First-principles data

Within rev-vdW-DF2, a two-dimensional structure of MoSTe [R3m, rhombohedral] (1 layer) (remark: doubtful) is found to have an E_vac − E_VBM of 6.1 eV.
The neutral Nb vacancy (V(Nb)) (site 1 of 2) in ordered Ta₀.₂Nb₀.₈N [P6̄m2, hexagonal] (40-atom cell) was studied in DFT (PBEsol), where its D(E) averaged from about 0.4 eV below to about 0.4 eV above E_F equals 0.235 states/eV per atom.
A (110)-oriented surface of zinc-blende Sn₀.₅Ge₀.₅ (11.0 Å film, hydrogen-capped) was studied in DFT (PBEsol), where its EA equals 4.2 eV.
Experimentally, GaAs (F-43m) has a volume of 22.59 Å³/atom (diffraction). Within PET-OMAD-S (machine-learned potential), wurtzite GaAs [P63mc] is found to have a volume per atom of 23 Å³ per atom.
In the lab, SiO2 (amorphous) shows an electron affinity of 0.9 eV (298 K). Within DFT-LDA, a (110)-oriented surface of orthorhombic tridymite (silica) [C222₁, orthorhombic] (4.4 Å film) is found to have an EA of 3.3 eV.
Within DFT (PBEsol), an O dopant on a N site (O(N)) (site 4 of 5) in ordered Ga₀.₆Al₀.₄N [Cm, monoclinic] (6.67% O) is found to have a length of lattice vector a of 10.48 Å, a lattice parameter b of 3.153 Å, a c-axis lattice parameter of 7.739 Å, a mean dopant-site bond length (CN = 4) of 2.003 Å and a change in average atomic volume of 0.960 %.
AlInGa6N8 [Cm] was studied in DFT (PBEsol), where its average electron effective mass equals 0.17 m₀.
Within PBEsol+D3(BJ), a (010)-oriented surface of Mg₂S₃Te₃Zn₄ [Cm, monoclinic] (6.2 Å film) is found to have an EA of 3.5 eV.
K5Sr2Bi3 [I4/mmm] was studied in PET-OMat-S (machine-learned potential), where its ΔH_f equals -0.5 eV/atom.
Within r2SCAN meta-GGA, a Sc dopant on a Zr site (Sc(Zr)) (site 1 of 2) in ordered ZrTa₀.₅Nb₀.₅N₂ [Pmm2, orthorhombic] (12.5% Sc) is found to have a length of lattice vector a of 3.061 Å, a lattice parameter b of 5.513 Å, a c-axis lattice parameter of 5.337 Å, a mean dopant-site bond length (CN = 6) of 2.276 Å and a change in average atomic volume of -0.376 %.
A (001)-oriented surface of GaLuO₃ [C2/m, monoclinic] (6.0 Å film) was studied in HSE06 hybrid DFT, where its E_vac − E_VBM equals 7.4 eV.
Hg substituting for Al in InAlN2 [I-42d] (1 in 10) was studied in PBE+D3(BJ) (remark: doubtful: it includes the strain energy of another functional's geometry), where its substitutional energy equals 6.0 eV.
The (110) surface of BaHg [Pm-3m] (14.4 Å film) was studied in MACE-MPA-0 (machine-learned potential), where its surface energy equals 0.3 J m-2.
Within r2SCAN meta-GGA, a (110)-oriented surface of diamond (carbon) (8.8 Å film, hydrogen-capped) is found to have an E_vac − E_VBM of 3.1 eV.
Within DFT-LDA, a (110)-oriented surface of AgAlTe₂ (silver aluminum telluride) [I4̄2d, tetragonal] (8.8 Å film) is found to have a surface energy of 0.4 J m-2.
Within DFT-LDA, O₅ScSiY [C2, monoclinic] (remark: doubtful: it includes the strain energy of another functional's geometry) is found to have a ΔH_f of -3.7 eV/atom.